First-principles data

| Formula | Space group | Case | Theory | Remark | Result | measured |
|---|---|---|---|---|---|---|
| (11-20)-oriented Hf2WTiC4 surface | R3m | 6.3 Å thin film | r2SCAN+SOC | - | electronic density of states near the Fermi level (within about 0.2 eV) 0.349 states/eV per atom | - |
| (11-20)-oriented Ga3N2P surface | P3m1 | 6.8 Å thin film | DFT-HSE06 | doubtful: it includes the strain energy of another functional's geometry | surface energy per unit area 0.67 J m-2 | - |
| VTaCSi | P-3m1 | neutral Ta interstitial (Ta_i), 32 atoms/cell | DFT (LDA) | - | electronic density of states near the Fermi level (within about 0.4 eV) 0.487 states/eV per atom | - |
| TiCu7Al5 | C2 | neutral vacancy on the Cu sublattice (V_Cu) (site 3 of 3), 26 atoms/cell | DFT-HSE06 | - | electronic density of states near the Fermi level (within about 0.4 eV) 0.288 states/eV per atom | - |
| wurtzite GaN | P63mc | - | PET-MAD-S 1.6 (machine-learned potential) | - | atomic volume 11.4 Å³/atom | volume = 11.52 Å³/atom (diffraction) |
| Mo3N2 | R-3m | O on the N site (O_N), sublattice concentration 1/14 | DFT (LDA) | - | electronic density of states near the Fermi level (within about 0.4 eV) 0.563 states/eV per atom | - |
| CaTi2N3 | Immm | - | DFT-PBEsol | - | atomic volume 11.6 Å³/atom | - |
| Co2MoSi3 | R3m | Ge on the Si site (Ge_Si) (site 1 of 3), sublattice concentration 1/12 | DFT-HSE06 | doubtful: it includes the strain energy of another functional's geometry | substitution energy 0.57 eV | - |